Calculated properties

formula	symmetry	system	theory	remark	result	experiment
W3MoS8	P-6m2	-	PBE+D3(BJ)	-	mean atomic volume 17.4 Å3/atom	-
CoPtNi2Si4	P21/m	-	DFT-PBE	-	mean atomic volume 12.9 Å3/atom	-
4H-S2Sn	No. 186	-	DFT (LDA)	-	mean atomic volume 21.5 Å3/atom	-
AlB2-type MgB2	P6/mmm	-	PBEsol+D3(BJ)	-	electronic density of states at the Fermi level N(EF) 0.230 states/eV per atom; mean Fermi speed 8.543 10⁵ m/s	-
GeMoS4	No. 74	on the lattice of SnMoS4	DFT-PBE	-	density of states within about 0.4 eV of the Fermi energy 0.451 states/eV per atom	-
Nb3MoO8	Cmmm	-3% biaxial strain in the (100) plane, other dimensions held	WC	-	total magnetic moment per atom 0.16 Bohr magnetons per atom	-
γ-N4Si3	-	-	PET-OMat-S (machine-learned potential)	-	mean atomic volume 8.4 Å3/atom	N4Si3 (P63/m): volume 10.40 Å³/atom (295 K, diffraction)
Bi2ScAlO6	P4/mmm	-	RPBE	doubtful: it includes the strain energy of another functional's geometry	ΔHf -1.82 eV/atom	-
Ag2In4LiNaS8	No. 5	+4.5% biaxial strain in the (001) plane, other dimensions held	DFT-PBEsol	-	mean nearest-neighbour distance 2.539 angstrom; d_min(In–first shell) 2.494 angstrom; longest In–X distance (X = first-shell neighbor) 2.545 angstrom	-
Cu5Fe3	No. 25	-	DFT-PBE	-	density of states within about 0.2 eV of the Fermi energy 0.656 states/eV per atom; DOS spin polarization near EF -49.70 %; largest local magnetic moment (spin contribution) 2.602 μ_B	-
gupeiite (Fe3Si)	-	-	DFT-PBEsol	-	total magnetic moment per atom 1.21 Bohr magnetons per atom	saturation moment per atom 1.15 μB (D0_3, polycrystal, 300 K, MPMS magnetometry)
PdPtSn8	No. 21	-1.5% uniaxial strain along [100]	LAK	-	mean atomic volume 25.8 Å3/atom	-
NiAl	P63/mmc	-	DFT-PBEsol	doubtful	mean Fermi speed 5.876 10⁵ m/s	-
CCrSiTi	No. 160	-3% uniaxial strain along [0001]	MACE-MPA-0 (machine-learned potential)	-	mean atomic volume 11.7 Å3/atom	-
PdRuSi	No. 189	-	DFT-PBE	-	ρ 9.187 g/cm3; mean nearest-neighbour distance 2.425 angstrom; lattice parameter along the a axis 6.289 angstrom; length of lattice vector c 3.729 angstrom; avg. NN distance at the Ru site (4 neighbors) 2.420 angstrom	-
Al2CoNi	No. 225	-	DFT-r2SCAN	-	density of states within about 0.2 eV of the Fermi energy 0.208 states/eV per atom; mean Fermi speed 8.814 10⁵ m/s; DOS spin polarization near EF 42.99 %; Voigt–Reuss–Hill shear modulus 113.5 GPa; E_Hill 279.4 GPa; second-order elastic constant C11 278.3 GPa	-